DFT results

r²SCAN+U run on rhombohedral Cs3La3O8Pu [R-3m, no. 166] finished: total magnetic moment per atom = 0.27 μ_B/atom
r2SCAN run on rhombohedral CuPdZn6 [R-3m, no. 166] finished: perceptual lightness L* = 81, a* (CIELAB colour) = -2, b* value = -2, C* = 3
r²SCAN+rVV10 run on tetragonal Cl4Cs2O2Re [I4/mmm, no. 139] finished: DOS effective mass md* of the conduction band = 11 m_e, effective density of states for electrons at T = 300 K = 9.5e+20 cm⁻³, energy separation to the next conduction band of the same spin = 1.31 eV, mh* = 5.3 m_e, density of states effective mass of holes = 4.9 m_e, Nv at 300 K = 2.7e+20 cm⁻³
r²SCAN+rVV10 run on orthorhombic AsAuK2 [Cmcm, no. 63] finished: DOS effective mass md* of the conduction band = 0.42 m_e, effective density of states for electrons at T = 300 K = 6.8e+18 cm⁻³, ΔE to next CB = 0.50 eV, mh* = 2.4 m_e, density of states effective mass of holes = 3.4 m_e, Nv at 300 K = 1.6e+20 cm⁻³
r2SCAN run on SrCaSiO4 [P21/m] finished: hole effective mass along [010] = 1.7 m_e, [101] hole mass = 3.2 m_e
r2SCAN run on tetragonal AuBiF6 [P41212, no. 92] finished: shortest Au–F bond length = 1.93 Å, shortest Bi–F bond length = 2.20 Å
r2SCAN run on tetragonal Cu2ScY2 [P4/mbm, no. 127] finished: VLT (10 nm film) = 47 %, spectral width of the indefinite-permittivity range = 0.00 eV, ⟨ε2^inter⟩ (800–2500 nm) = 45
r²SCAN+rVV10 run on monoclinic Br4CdK2 [P21, no. 4] finished: energy spacing of the two uppermost valence bands = 0.00 eV
r2SCAN run on cubic GeRhTcTi [F-43m, no. 216] finished: CBM effective mass = 1.30 m_e
r2SCAN run on orthorhombic GaIr2Sc2 [Immm, no. 71] finished: mean Sc Bader volume = 10.7 Å3, mean Ir Bader volume = 25.8 Å3, mean Ga Bader volume = 15.4 Å3
r2SCAN run on tetragonal As3MgPt4Sr2 [P-4m2, no. 115] finished: V/N = 20.0 Å³/atom
r²SCAN+rVV10 shifted to the HSE06 gap run on C11H10N2O5 [P-1] finished: principal refractive index at 589 nm (28° from b) = 1.58, n (λ = 589 nm, E nearly ⊥ bc) = 1.88, n(589 nm) at 25° from c = 1.91
r2SCAN run on monoclinic Au2P7 [C2/m, no. 12] finished: 44 component of the elastic stiffness tensor in Voigt notation = 36.7 GPa, 55 component of the elastic stiffness tensor in Voigt notation = 47.4 GPa, 66 component of the elastic stiffness tensor in Voigt notation = 43.3 GPa, 15 component of the elastic stiffness tensor in Voigt notation = 22.7 GPa, 25 component of the elastic stiffness tensor in Voigt notation = -10.5 GPa, 35 component of the elastic stiffness tensor in Voigt notation = 25.6 GPa
r²SCAN+rVV10 run on AgIn5Se8 [P-42m] finished: pressure derivative of the band gap = 26.8 meV/GPa, theoretical band-gap deformation potential dE_g/d ln V = -0.90 eV, theoretical derivative of the smallest direct gap with respect to ln V = -0.13 eV, K = 33.4 GPa
r²SCAN+rVV10 run on K2Ag2TiS4 [C222] finished: electron effective mass along a = 0.82 m_e, electron effective mass me* along the b direction = 1.0 m_e, electron m* (∥ c) = 1.1 m_e
r2SCAN run on ZnO [R3m] finished: V/N = 11.8 Å³/atom; vs observed: ZnO (P63mc): volume = 11.80 Å³/atom (diffraction)